ordered Mg₀.₂Zn₀.₈O [R3m], +1.5% biaxial strain in the (0001) plane; MACE-MPA-0 (machine-learned potential); E(ε) − E(0): 4.034 meV/atom; average of the two in-plane principal stresses (tension taken as positive): 3.429 GPa
cubic perovskite STO; DFT (PBE) (remark: doubtful); directional harmonic mean hole mass ⟨1/m_h*⟩⁻¹: 1.172 m0
Na2LaYO4 [C2/m], -1% uniaxial strain along [100]; DFT (PBE); conduction-band effective mass: 0.45 m0
sodium antimony disulfide [R3̄m]; DFT (PBEsol); calculated band gap E_g: 0.88 eV; vs experimental value: NaSbS2 (monoclinic, C2/c): band gap = 1.73 eV (powder, 300 K, UV-Vis diffuse reflectance)
Au1 Ga1 O4 Zn1 [R3m]; MACE-MPA-0 (machine-learned potential); atomic volume: 12.3 Å3/atom
Cd2 Mn1 Se1 Te2 [Imm2], -3% biaxial strain in the (001) plane, other dimensions held; DFT-LDA; maximum local spin moment: 4.622 μB
ordered WSe₁.₅Te₀.₅ [Imm2], Imm2 order with 29% unlike pairs; optB88-vdW; formation enthalpy: -0.38 eV atom⁻¹
Fe3 Ni3 Pt2 [Pmmm], +1.5% shear strain between [100] and [010]; DFT (PBE); magnetic moment: 1.43 μ_B/atom
As3 Cl3 Cs4 [Cm], -1% biaxial strain in the (001) plane; PBE+D3; atomic volume: 43.1 Å3/atom
zinc-blende GaBi [F-43m], -2% biaxial strain in the (110) plane; DFT (PBE) (remark: without LO-TO splitting); top zone-centre optical mode: 178 1/cm
ordered PbTi₀.₅Zr₀.₅O₃ [P4/mmm]; DFT (PBE); formation enthalpy: -2.33 eV atom⁻¹
B2 CaTl, +3.38% shear strain between [001] and [110]; DFT (PBE); mean nearest-neighbour distance: 3.327 angstrom; minimum first-shell distance around Ca: 3.327 angstrom; longest Ca bond length in the first coordination shell: 3.435 angstrom
B2 Ga4 N3 Sb3 [Cm]; MS2 (remark: doubtful: it includes the strain energy of another functional's geometry); formation enthalpy: 0.08 eV atom⁻¹
lithium tellurate [Cmcm]; r2SCAN+D3(BJ) (remark: doubtful: it includes the strain energy of another functional's geometry); formation enthalpy: -1.59 eV atom⁻¹
NiAg [Cmmm]; DFT (PBE); magnetic moment: 0.19 μ_B/atom
gallium(II) telluride, nanosheet, +3% biaxial strain in its plane; HSE06@PBE; calculated band gap E_g: 1.88 eV
Ba2HfTe4 [I4/mmm]; PET-OMat-S (machine-learned potential); arithmetic mean of the Voigt and Reuss shear moduli: 15.36 GPa; Hill-averaged Young's modulus: 40.34 GPa; elastic constant C11: 70.37 GPa; elastic constant C12: 14.74 GPa; elastic constant C13: 21.75 GPa; elastic constant C33: 66.88 GPa
ordered Sn₀.₇₅Si₁.₂₅C [P3m1]; PET-OMat-S (machine-learned potential); formation enthalpy: 0.53 eV atom⁻¹
Lu2 O9 Sc3 Y1 [P3m1]; DFT (PBEsol); conduction-band effective mass: 1.36 m0
S1 Sb1 Sc1 Se1 Te1, nanosheet, +1% biaxial strain in its plane; DFT (PBE) (remark: doubtful); EA: 4.71 eV
Cd1 Mg4 O6 Zn1 [P3̄m1], -1% uniaxial strain along [11-20]; DFT (PBEsol); calculated minimum direct energy gap: 2.155 eV
ordered RbCaAs₀.₅Sb₀.₅ [P4mm], +1% biaxial strain in the (001) plane; MACE-MPA-0 (machine-learned potential); E(ε) − E(0): 0.779 meV/atom; average of the two in-plane principal stresses (tension taken as positive): 0.329 GPa
zinc-blende indium(III) nitride, at 3 GPa; PET-OMat-S (machine-learned potential); bulk elastic modulus: 133 GPa; vs experimental value: InN (P63mc) at ambient pressure: bulk modulus = 126 GPa (powder)
Ag1 Nb1 S3 [R3c], +1.2% uniaxial strain along [1-100]; DFT (PBEsol); calculated band gap E_g: 0.18 eV